First-principles data

Zr₄Pd₄In₂BiSb (I4̄), (001) biaxial strain, ε_∥ = +1.5%, ε_⊥ = 0 / vdW-DF2 / theoretical electronic band gap: 0.43 eV
Hf₄PtPd (P4/mmm), (001)-plane biaxial strain: -1.5% / DFT (PBEsol) / theoretical electronic band gap: 0.00 eV
AgInSb (I4mm) / HSE03 / theoretical electronic band gap: 0.00 eV
RbScHf₂O₆ (P4/mmm) / DFT-LDA / theoretical electronic band gap: 1.46 eV
CoIr (P3m1) / TM / theoretical electronic band gap: 0.00 eV
Li₂HgGeS₃Se (P1), P1 configuration, 50% heteroatomic pairs / revM06 / theoretical electronic band gap: 3.98 eV
Cd3HgZn4Se8 (R3m), at 3 GPa / HSE06 hybrid DFT / theoretical electronic band gap: 1.22 eV
Aurivillius-phase BaBi₂Nb₂O₉ / DD-RSH-CAM / theoretical electronic band gap: 3.59 eV [experiment: band gap = 3.3 eV (powder, UV-visible absorption edge)]
Cu6Fe2SnS8 (P-4m2), +1.5% biaxial strain in the (001) plane / HSE06 hybrid DFT (remark: not the ground state) / theoretical electronic band gap: 0.00 eV
HfPt4Te10 (C2/m), at 3 GPa / v2-sregTM / theoretical electronic band gap: 0.00 eV
WC-type VC / HSE03 / theoretical electronic band gap: 0.00 eV [experiment: VC (NaCl type, Fm-3m): band gap = 0 eV (a metal, no gap)]
Ru₂Hf₂C₃ (C2/m), +1.5% [001] uniaxial strain / DFT (PBEsol) / theoretical electronic band gap: 0.00 eV
2H-MoS₂ (P6₃/mmc), pressure: 2 GPa / r2SCAN meta-GGA / theoretical electronic band gap: 0.88 eV
WTi₃O₈ (Immm) / OFR2 / theoretical electronic band gap: 0.00 eV
C₂H₈FNOGe (P1̄), pressure: 4.5 GPa / DD-r2SCANH / theoretical electronic band gap: 8.00 eV
MgIn2Se2Te2 (C2), -1.2% biaxial strain in the (001) plane / HSE06 hybrid DFT / theoretical electronic band gap: 1.85 eV
Mg₂Pb₅Se₂Te₅ (R3m) / HSE06 hybrid DFT / theoretical electronic band gap: 0.58 eV
Sr₄PBr₅ (C2/m) / DFT (PBEsol) / theoretical electronic band gap: 1.92 eV
Sr₂CdGeN (P2₁/m), (001)-plane biaxial strain: -3% / r2SCAN meta-GGA / theoretical electronic band gap: 0.00 eV
MgCdZn2S4 (R3m), +1.5% biaxial strain in the (0001) plane, other dimensions held / HSE06 hybrid DFT / theoretical electronic band gap: 2.74 eV
PtNiCu₂Al₆ (P3m1) / r2SCAN meta-GGA / theoretical electronic band gap: 0.00 eV
A15 Ta₃Au, +1.2% [110] uniaxial strain / DFT-LDA / theoretical electronic band gap: 0.00 eV [experiment: unstrained Ta3Au (A15, Pm-3n): band gap = 0 eV (a metal, no gap)]
ScGe₂BiTe₅ (P3m1) / r2SCAN+rVV10 / theoretical electronic band gap: 0.70 eV
TiS (P6̄m2), (112̄0)-plane biaxial strain: +0.8% / DFT (PBEsol) / theoretical electronic band gap: 0.00 eV
RhIn₃ (P4₂/mnm) / DFT-LDA / theoretical electronic band gap: 0.00 eV
NaBiPb₂O₆ (C2/m) / ωB97X / theoretical electronic band gap: 5.84 eV
B1 CdTe, (110)-plane biaxial strain: +0.75% / HSE06 hybrid DFT / theoretical electronic band gap: 0.00 eV [experiment: unstrained CdTe (β, F-43m): band gap = 1.44 eV (300 K)]
SnZnSe2, sheet, +2.4% biaxial strain in its plane / DFT (PBEsol) / theoretical electronic band gap: 1.11 eV
YbNiIn₂ (Cmcm), -2% [010] uniaxial strain / HSE06 hybrid DFT / theoretical electronic band gap: 0.00 eV
Nb₂TaAl (P4/mmm) / mBEEF / theoretical electronic band gap: 0.00 eV
CF3I (Cmce) / HSE06+D3(BJ) / theoretical electronic band gap: 4.72 eV
CO2 (Pbcn) / DD-r2SCANH / theoretical electronic band gap: 12.04 eV